DFT results

14H-SiC (P3m1)
functional: PBE
computed electronic band gap: 1.81 eV
expt.: SiC (4H, P63mc): band gap = 3.26 eV (below 5 K)

HfMoO5 (I4mm)
functional: revTPSS
computed electronic band gap: 1.04 eV

Ga2AlN3 (P3m1), (0001) in-plane biaxial strain of -1.5%
functional: RPBE
computed electronic band gap: 2.64 eV
expt.: Ga2AlN3 (alloy, P63mc): band gap = 4.09 eV (film, photoluminescence peak)

ordered ZnSe0.5Te0.5 (P3m1)
functional: GLLB-SC
computed electronic band gap: 1.12 eV
expt.: ZnSe0.5Te0.5 (alloy, F-43m): band gap = 2.3 eV